crystal; symmetry; system; experimental value; functional; remark; result
half-Heusler TaFeSb; F-43m; -; -; WC; without LO-TO splitting; top optical phonon 275 cm-1
Ti2NBr; Pmm2; +1.5% biaxial strain in the (001) plane; -; PBE; -; "lattice constant a 3.080 Å; lattice constant b 3.190 Å; lattice constant c 5.949 Å; density 5.389 g/cm³; mean distance to the nearest neighbour 2.309 Å; shortest distance from Br to its first shell of neighbours 2.700 Å"
Ag3Cl2Br; I4/mmm; -; -; PBE0@PBE; -; calculated band gap 2.63 eV
Y3LuO6; R3; (0001) in-plane biaxial strain of +1.2%; -; SevenNet-0 (machine-learned potential); -; "energy relative to the unstrained cell 3.625 meV/atom; mean in-plane stress, positive in tension 3.323 GPa"
Cs2TeSe2; Cmc2_1; uniaxially strained by +1.6% along [010], zero transverse strain; -; PBE; -; mean electron mass 0.54 m_e
CdI2-type magnesium bromide; -; -; -; PBEsol+D3; -; volume 25.8 Å³/atom
Mg6Zn2PN; P4/mmm; -; -; PBE; -; energy of formation -0.10 eV/atom
HgZn3S4; Pm; at 3 GPa; -; PBEsol; -; lowest optical phonon at the zone centre (negative if imaginary) 22.86 cm⁻¹
ilmenite sodium antimonate; R-3; (0001) in-plane biaxial strain of +0.5%; -; r2SCAN; -; "energy relative to the unstrained cell 0.601 meV/atom; mean in-plane stress, positive in tension 1.594 GPa"
zirconium titanate; P-4m2; under 2.5 GPa; ZrTiO4 (alloy, Pbcn) at ambient pressure: highest zone-centre phonon 799 cm⁻¹ (Raman spectroscopy); PBEsol; without LO-TO splitting; top optical phonon 684 cm-1
Al2AsP; R3m; +1.5% biaxial strain parallel to (11-20), zero out-of-plane strain; -; PBEsol; without LO-TO splitting; top optical phonon 423 cm-1
GeSi2N4; P2_1/m; (001) in-plane biaxial strain of -0.8%; -; PBE+D3; doubtful; mean electron mass 0.52 m_e
Fe7Pt4Ni3; Pm; -; -; PBEsol; -; mean distance from the Pt site to its 12 nearest neighbours 2.620 Å
SnGe; P63mc; -0.8% uniaxial strain along [11-20]; -; r2SCAN; -; lowest optical phonon at the zone centre (negative if imaginary) 40.90 cm⁻¹
MgPb3Zn2Te6; P3m1; -; -; LDA; doubtful: it includes the strain energy of another functional's geometry; energy of formation -0.28 eV/atom
Mg2HfGeO6; R3; -; -; MACE-MPA-0 (machine-learned potential); -; lowest optical phonon at the zone centre (negative if imaginary) 176.2 cm⁻¹
CuTaO3; R-3c; -; -; PBE; -; elastic Debye temperature 405.3 K
CdZnS2; Pm; -; -; PBEsol; -; shortest distance from Cd to another atom 2.470 Å
GeCSn6; Cm; -; -; r2SCAN; -; energy of formation 0.40 eV/atom
Zn2SeTe; P-6m2; -; -; PBE; -; "density of states within about 0.2 eV of the Fermi level 0.230 states/eV per atom; mean Fermi velocity 5.043 10⁵ m/s"
Pt2CoNi; I-4m2; at the lattice parameters of Fe2CoNi; -; revPBE; -; net moment 0.56 μB/atom
cuprite copper(I) oxide; -; uniaxially strained by +3% along [111], zero transverse strain; unstrained Cu2O (Pn-3m): band gap 2.1 eV (298 K); HSE06; -; calculated band gap 1.95 eV
SbAs7; Pm; (100) in-plane biaxial strain of +1.5%; -; PBE+D3(BJ); -; "longest distance from Sb to its first shell of neighbours 2.700 Å; strain normal to the (100) plane -1.334 %"
Re2S3Se; P3m1; on the lattice of W2S3Se; -; rev-vdW-DF2; -; net moment 0.04 μB/atom